First-principles data

[DFT-PBEsol] CaBeSbH in P3m1: volume = 17 Å³ per atom
[DFT-PBEsol] Cd6S2SeTe3 in P3m1, -0.8% biaxial strain in the (10-10) plane: volume = 29 Å³ per atom
[rVV10] C10H2Cl2O2S2 in P21/c, at 4 GPa: volume = 12 Å³ per atom [observed: C10H2Cl2O2S2 (P21/c) at ambient pressure: volume = 14.55 Å³/atom (100 K, diffraction)]
[HISS] monoclinic Ni4Cu3In3 in P2/m: volume = 15 Å³ per atom
[DFT (r2SCAN)] cubic Pt2Cu in Fd-3m: volume = 16 Å³ per atom
[r2SCAN+rVV10] ZnSnSCl2 in Cmcm: volume = 22 Å³ per atom
[r2SCAN+D3(BJ)] monoclinic C5H10N2O5 in C2/c, at 0.5 GPa: volume = 8 Å³ per atom [observed: C5H10N2O5 (C2/c) at ambient pressure: volume = 8.90 Å³/atom (150 K, diffraction)]
[PET-OMAD-S (machine-learned potential)] A15 Mo3Si in Pm-3n, +3% biaxial strain in the (001) plane: volume = 15 Å³ per atom [observed: unstrained Mo3Si (Pm-3n): volume = 14.58 Å³/atom (diffraction)]